Simulation summary

We ran GW (G₀W₀@r2SCAN) on Cu₄TiS₄ (I4̄2m) and found that its calculated smallest direct gap is 2.57 eV, its spectral weight of the quasiparticle peak at the VBM is 0.70, its quasiparticle weight at the conduction band minimum is 0.71, its calculated energy gap including spin-orbit interaction is 2.29 eV and its calculated lowest direct bandgap including spin-orbit interaction is 2.53 eV.
When AgMgPdF₆ (C2/c) is calculated with r2SCAN, the calculated smallest direct gap is 0.36 eV.
We ran G₀W₀@PBE on KV₂O₄(IO₃)₃ (Ima2) (r2SCAN-optimized structure) and found that its calculated smallest direct gap is 3.13 eV.
We ran GW (G₀W₀@r2SCAN) on Ag₃SbSe₂S₂ (C2) and found that its calculated smallest direct gap is 1.14 eV, its calculated energy gap including spin-orbit interaction is 1.14 eV and its calculated lowest direct bandgap including spin-orbit interaction is 1.14 eV.
When PbCu₂O₂ (C2/c) (r2SCAN-optimized structure) is calculated with G₀W₀@r2SCAN, plus r2SCAN's shift by spin-orbit coupling, the calculated smallest direct gap is 1.54 eV. Measurements on it find a band gap of 1.7 eV (powder, optical measurement).
We ran G₀W₀@HSE06 on caesium silver indium chloride double perovskite (Fm3̄m) (r2SCAN+rVV10 optimized structure) and found that its calculated smallest direct gap is 3.71 eV.
When ordered Cd₀.₇₅Zn₀.₂₅O (Pmn2₁) is calculated with GW (G₀W₀@HSE06), the calculated smallest direct gap is 2.08 eV, the calculated energy gap including spin-orbit interaction is 2.06 eV and the calculated lowest direct bandgap including spin-orbit interaction is 2.06 eV. Experiment gives Cd0.75Zn0.25O (alloy, Fm-3m) an optical gap of 2.8 eV.
We ran GW (G₀W₀@r2SCAN) on V₂OF₅ (P1) and found that its calculated smallest direct gap is 1.80 eV, its calculated energy gap including spin-orbit interaction is 1.73 eV, its spectral weight of the quasiparticle peak at the VBM is 0.57 and its quasiparticle weight at the conduction band minimum is 0.52.
We ran GW (G₀W₀@r2SCAN) on CaRhF₆ (R3̄) and found that its calculated smallest direct gap is 2.46 eV, its separation of the spin-resolved conduction band edges Ec↑ and Ec↓ is 2.55 eV, its spectral weight of the quasiparticle peak at the VBM is 0.59 and its quasiparticle weight at the conduction band minimum is 0.57.
We ran GW (G₀W₀@r2SCAN) on CuAlP2Se6 (R3) and found that its calculated smallest direct gap is 2.49 eV, its spectral weight of the quasiparticle peak at the VBM is 0.74, its quasiparticle weight at the conduction band minimum is 0.78, its calculated energy gap including spin-orbit interaction is 2.42 eV and its calculated lowest direct bandgap including spin-orbit interaction is 2.45 eV.
We ran HSE06 on NaCu3F8 (C2/m) and found that its calculated smallest direct gap is 2.01 eV.
We ran G₀W₀@r2SCAN on AlVTe₂O₈ (P2₁/c) (r2SCAN+rVV10 optimized structure) and found that its calculated smallest direct gap is 4.48 eV. In the lab, AlVTe2O8 (P21/c) shows a band gap of 2.9 eV (UV-vis diffuse reflectance).
We ran HSE06 on (C₄N₄S₄Cl₂)(PF₆) (C2/c) and found that its calculated smallest direct gap is 0.96 eV.
When GeNbSe₄ (P2₁) is calculated with HSE06, the calculated smallest direct gap is 1.35 eV and the calculated energy gap including spin-orbit interaction is 1.27 eV.
We ran GW (G₀W₀@HSE06) on Cu2HgIn2S5 (Cm) and found that its calculated smallest direct gap is 0.97 eV.
When Y₅Ir₂O₁₂ (C2/m) is calculated with HSE06, the calculated smallest direct gap is 0.98 eV.
When BaLaCuSeS2 (Cmcm) is calculated with GW (G₀W₀@r2SCAN), the calculated smallest direct gap is 2.61 eV, the calculated energy gap including spin-orbit interaction is 2.46 eV and the calculated lowest direct bandgap including spin-orbit interaction is 2.60 eV.
When Na₂CuP (Cmcm) is calculated with GW (G₀W₀@r2SCAN), the calculated smallest direct gap is 1.64 eV, the quasiparticle weight at the conduction band minimum is 0.76, the calculated energy gap including spin-orbit interaction is 1.47 eV and the calculated lowest direct bandgap including spin-orbit interaction is 1.63 eV.
When NaSr₂CeF₈ (I4̄m2) is calculated with HSE06, the calculated smallest direct gap is 4.78 eV.
We ran GW (G₀W₀@r2SCAN) on Ag3GeF7 (Cm) and found that its calculated smallest direct gap is 4.16 eV, its calculated energy gap including spin-orbit interaction is 3.79 eV and its calculated lowest direct bandgap including spin-orbit interaction is 4.08 eV.
When ordered ZnSn₀.₅Ge₀.₅N₂ (Pmn2₁) is calculated with GW (G₀W₀@r2SCAN), the calculated smallest direct gap is 2.14 eV, the calculated energy gap including spin-orbit interaction is 2.14 eV and the calculated lowest direct bandgap including spin-orbit interaction is 2.14 eV.
We ran r2SCAN+rVV10 on CaIn2PaTe4 (P2/m) and found that its calculated smallest direct gap is 0.68 eV.
When NaSr₃MoO₆ (C2/c) is calculated with r2SCAN+U, the calculated smallest direct gap is 1.18 eV.
When Cu2CdSiTeSe3 (Cm) is calculated with GW (G₀W₀@r2SCAN), the calculated smallest direct gap is 1.40 eV, the calculated energy gap including spin-orbit interaction is 1.33 eV and the calculated lowest direct bandgap including spin-orbit interaction is 1.33 eV.
When BaV2O5(SeO3) (Pnma) (on the r2SCAN structure) is calculated with G₀W₀@r2SCAN, the calculated smallest direct gap is 3.45 eV. Experiment gives it a band gap of 2.13 eV (powder, UV-vis diffuse reflectance).
We ran HSE06 on Li3MnV2S6 (C2/m) and found that its calculated smallest direct gap is 1.12 eV.